DFT results

We ran HSE06 on the neutral H interstitial in monoclinic Sb₃O₄Cl (space group P2/c, No. 13) (cell size N_atoms = 32) (remark: doubtful: a missing or small moment may come from starting with too little spin, or none) and found that its calculated widest DOS gap near the Fermi level EF is 2.347 eV and its calculated energy gap between occupied and unoccupied states is 0.000 eV.
We ran r²SCAN+D3(BJ) on rhombohedral In₄Al₃P₆As (space group R3m, No. 160) and found that its calculated widest DOS gap near the Fermi level EF is 1.493 eV and its calculated energy gap between occupied and unoccupied states is 1.493 eV.
When a Se dopant on a Ge site in kesterite copper zinc germanium sulfide (substituted fraction x = 1/4) is calculated with HSE06, the calculated widest DOS gap near the Fermi level EF is 1.017 eV and the calculated energy gap between occupied and unoccupied states is 1.017 eV. Experiment gives undoped Cu2ZnGeS4 (I-4) a band gap of 2.25 eV (single crystal, spectroscopic ellipsometry at room temperature).
When a Ru dopant on a Lu site in M-type lutetium tantalate (substituted fraction x = 1/4) is calculated with HSE06, the calculated widest DOS gap near the Fermi level EF is 2.463 eV, the calculated energy gap between occupied and unoccupied states is 2.463 eV, the total spin moment ms of the cell is 1 μ_B and the maximum local spin moment is 0.745 μ_B.
When a Mn dopant on a Zn site (site 2 of 3) in trigonal Cd₃Zn₃Se₂Te₄ (space group P3m1, No. 156) (substituted fraction x = 1/9) is calculated with HSE06, the calculated widest DOS gap near the Fermi level EF is 1.093 eV, the calculated energy gap between occupied and unoccupied states is 1.093 eV, the total spin moment ms of the cell is 5 μ_B and the maximum local spin moment is 4.616 μ_B.
We ran HSE06 on a neutral Y interstitial in monoclinic ordered YSc₀.₅Ga₀.₅N₂ (space group C2/m, No. 12) (cell size N_atoms = 32) and found that its calculated widest DOS gap near the Fermi level EF is 1.476 eV and its calculated energy gap between occupied and unoccupied states is 0.000 eV.
When a neutral In-on-Gd antisite in GdInO3 (space group Pnma) (40-atom cell) is calculated with HSE06, the calculated widest DOS gap near the Fermi level EF is 3.647 eV, the calculated energy gap between occupied and unoccupied states is 3.647 eV, the total spin moment ms of the cell is 49 μ_B and the maximum local spin moment is 6.932 μ_B.
We ran DD-r²SCANH on a neutral Hg vacancy in tetragonal ordered Hg₀.₂Zn₀.₈S (space group I4̄, No. 82) (cell size N_atoms = 40) (remark: doubtful: the run may have ended in a false, metastable or unconverged electronic or spin state) and found that its calculated widest DOS gap near the Fermi level EF is 2.694 eV, its calculated energy gap between occupied and unoccupied states is 0.000 eV, its total spin moment ms of the cell is 0.250 μ_B and its maximum local spin moment is 0.053 μ_B.
When a neutral O vacancy (3-fold site) in KHfO3 (space group C2/m) (40-atom cell) is calculated with r²SCAN+D3(BJ) (remark: doubtful), the calculated widest DOS gap near the Fermi level EF is 1.897 eV.
We ran HSE06 on C substituting for N (site 2 of 4) in In2GaAl3N6 (space group R3) (1 in 24) and found that its calculated widest DOS gap near the Fermi level EF is 1.223 eV, its calculated energy gap between occupied and unoccupied states is 1.056 eV, its total spin moment ms of the cell is 1 μ_B and its maximum local spin moment is 0.406 μ_B.
When SrZrO3 (space group Pnma) is calculated with LDA, the calculated widest DOS gap near the Fermi level EF is 3.630 eV and the calculated energy gap between occupied and unoccupied states is 3.630 eV.
We ran r²SCAN0 on neutral Sc on the Au site (site 1 of 2) in orthorhombic ScAuO₃ (space group Cmmm, No. 65) (cell size N_atoms = 30) and found that its calculated widest DOS gap near the Fermi level EF is 3.890 eV and its calculated energy gap between occupied and unoccupied states is 3.890 eV.
When a 2D slab of AcFBrI is calculated with r²SCAN+rVV10, the calculated widest DOS gap near the Fermi level EF is 4.161 eV and the calculated energy gap between occupied and unoccupied states is 4.161 eV.
When monoclinic ZrSe₂Br₂ (space group C2/m, No. 12) is calculated with HSE06+D3, the calculated widest DOS gap near the Fermi level EF is 2.051 eV and the calculated energy gap between occupied and unoccupied states is 2.051 eV.
When palmierite-type strontium orthovanadate is calculated with HSE06, the calculated widest DOS gap near the Fermi level EF is 5.403 eV and the calculated energy gap between occupied and unoccupied states is 5.403 eV. Experiment gives Sr3V2O8 (R-3m) an optical gap of 3.75 eV (powder, diffuse reflectance edge).
When neutral Zn on the Cd site in tetragonal ordered Mg₀.₂₅Cd₀.₂₅Zn₀.₅O (space group I4̄2m, No. 121) (cell size N_atoms = 32) is calculated with HSE06, the calculated widest DOS gap near the Fermi level EF is 2.525 eV and the calculated energy gap between occupied and unoccupied states is 2.525 eV.
When orthorhombic ordered PbSe₀.₅Te₀.₅ (space group Pmm2, No. 25) is calculated with r2SCAN, the calculated widest DOS gap near the Fermi level EF is 0.739 eV and the calculated energy gap between occupied and unoccupied states is 0.739 eV. Measurements on PbSe0.5Te0.5 (alloy, Fm-3m) find a band gap of 0.3 eV (300 K, optical gap).
We ran HSE06 on monoclinic CaVF₅ (space group C2/c, No. 15) and found that its calculated widest DOS gap near the Fermi level EF is 3.429 eV, its calculated energy gap between occupied and unoccupied states is 3.429 eV and its maximum local spin moment is 1.631 μ_B.
We ran HSEsol on AcZn2PN4 (space group I-42m) and found that its calculated widest DOS gap near the Fermi level EF is 2.639 eV and its calculated energy gap between occupied and unoccupied states is 2.639 eV.
When a H dopant on an O site (site 3 of 4) in lanarkite-type dilead molybdate (substituted fraction x = 1/20) is calculated with PBEsol (remark: doubtful), the calculated widest DOS gap near the Fermi level EF is 1.887 eV. When undoped Pb2MoO5 (C2/m) is measured, the band gap is 4.25 eV (single crystal, optical absorption edge).
We ran HSE06 on Ga14CuTe19 (space group R3) and found that its calculated widest DOS gap near the Fermi level EF is 0.858 eV and its calculated energy gap between occupied and unoccupied states is 0.000 eV.
When an In dopant on a Si site in reidite (zirconium silicate) (substituted fraction x = 1/10) is calculated with LDA, the calculated widest DOS gap near the Fermi level EF is 4.095 eV and the calculated energy gap between occupied and unoccupied states is 0.000 eV. When undoped ZrSiO4 (amorphous) is measured, the band gap is 6.0 eV.
We ran HSE06+D3(BJ) on a neutral S vacancy (site 4 of 8) in monoclinic HfSn₃S₈ (space group Pm, No. 6) (cell size N_atoms = 24) and found that its calculated widest DOS gap near the Fermi level EF is 0.258 eV and its calculated energy gap between occupied and unoccupied states is 0.148 eV.
When a neutral Mn vacancy (4-fold site) in Mn4SnO8 (space group C2/m) (26-atom cell) is calculated with HSE06 (remark: not the ground state), the calculated widest DOS gap near the Fermi level EF is 0.771 eV, the calculated energy gap between occupied and unoccupied states is 0.347 eV, the total spin moment ms of the cell is 25 μ_B and the maximum local spin moment is 4.104 μ_B.
We ran HSE12 on a B dopant on a Ge site in orthorhombic calcium orthogermanate (space group Fddd, No. 70) (substituted fraction x = 1/4) and found that its calculated widest DOS gap near the Fermi level EF is 3.745 eV, its calculated energy gap between occupied and unoccupied states is 1.326 eV, its total spin moment ms of the cell is 1 μ_B and its maximum local spin moment is 0.208 μ_B.
We ran PBEsol on a neutral Ir vacancy in Fr3IrF6 (space group Fm-3m) (40-atom cell) and found that its calculated widest DOS gap near the Fermi level EF is 2.635 eV and its calculated energy gap between occupied and unoccupied states is 0.000 eV.
We ran optB86b-vdW on CdZn5SSe5 (space group Cm) and found that its calculated widest DOS gap near the Fermi level EF is 1.065 eV and its calculated energy gap between occupied and unoccupied states is 1.065 eV.
We ran DSH on orthorhombic lanthanum gallate (space group Pnma, No. 62) and found that its calculated widest DOS gap near the Fermi level EF is 6.589 eV and its calculated energy gap between occupied and unoccupied states is 6.589 eV. Measurements on it find a band gap of 4.4 eV (orthorhombic perovskite).
When cubic calcium hexafluorosilicate (space group Fm3̄m, No. 225) is calculated with TASK, the calculated widest DOS gap near the Fermi level EF is 11.37 eV and the calculated energy gap between occupied and unoccupied states is 11.37 eV.
We ran HSE06 on a Si dopant on a Sb site in tetragonal FrNa₂SbS₄ (space group I4̄2m, No. 121) (substituted fraction x = 1/4) and found that its calculated widest DOS gap near the Fermi level EF is 2.643 eV, its calculated energy gap between occupied and unoccupied states is 0.000 eV, its total spin moment ms of the cell is 1 μ_B and its maximum local spin moment is 0.157 μ_B.
We ran HSE06 on LiInW2O8 (space group C2/c) and found that its calculated widest DOS gap near the Fermi level EF is 4.732 eV and its calculated energy gap between occupied and unoccupied states is 4.732 eV.
We ran revM11 on a Sn dopant on a Cr site in monoclinic potassium chromite (space group C2/m, No. 12) (substituted fraction x = 1/8) (remark: doubtful) and found that its calculated widest DOS gap near the Fermi level EF is 6.020 eV.